## CaMoO₆Se (P2₁, #4)
r2SCAN+rVV10 results
ΔEf: -2.06 eV per atom

## AlPrSi (I4₁md, #109), spin-paired calculation
PBE results
theoretical density: 4.91 g/cm3
DOS at the Fermi level: 0.07 per eV per atom

## MgZn3Te4 (I-42m)
evGW0 from PBE results
evGW0 direct band gap: 2.72 eV
observed: MgZn3Te4 (alloy, F-43m): band gap 2.4 eV (UV-vis-NIR transmittance)

## RhPt3Zn4 (P4/mmm)
r2SCAN results
theoretical density: 14.18 g/cm3
energy above the lowest-energy combination of other phases: 32 meV/atom
cohesive energy (E_coh): 4.12 eV per atom
DOS at the Fermi level: 0.24 per eV per atom

## Co₃SiW₂ Laves phase
r2SCAN results
theoretical density: 13.40 g/cm3
cohesive energy (E_coh): 5.97 eV per atom
DOS at the Fermi level: 0.89 per eV per atom

## Ni₃Pt₅Zn₂ (Cmmm, #65), double counting: fixed, kelvin: 600
PBEsol+DMFT at 600 K with a fixed double counting, paramagnetic results
paramagnetic DMFT band gap: 0.0 eV
mass renormalisation factor within DMFT: 1.6
electronic specific heat coefficient γ per formula unit from dynamical mean-field theory: 45.7 mJ/(mol K²)
largest long-time local moment (z component, paramagnetic DMFT): 0.3 Bohr magnetons
largest instantaneous local magnetic moment along one axis from DMFT: 1.06 Bohr magnetons

## BaLu2ZnO5 (Imm2)
HSE06 results
computed direct gap Eg^dir: 4.57 eV

## CrF₆Nb (I4/mmm, #139)
r2SCAN+U results
computed E_gap: 0.93 eV

## K2ZnF4 (I4/mmm)
r2SCAN0 results
ΔEf: -2.96 eV per atom

## I₄Na₄SSr (Pmmn, #59), ion: Na, by: vacancy, directions: 1
a learned potential (on structures that it relaxed and DFT didn't) results
Na vacancy migration barrier along the lowest-energy path (machine-learning potential): 0.49 eV

## AgF₃Pd (R-3c, #167)
r2SCAN linear response, mean field results
mean-field T_N from linear-response exchange constants: 663 K

## HoS₃Sc (R32, #155), gap: HSE06, wavelength: 589, thickness: 500
PBE with independent particles and HSE06's gap results
ε∞ (IPA): 6.65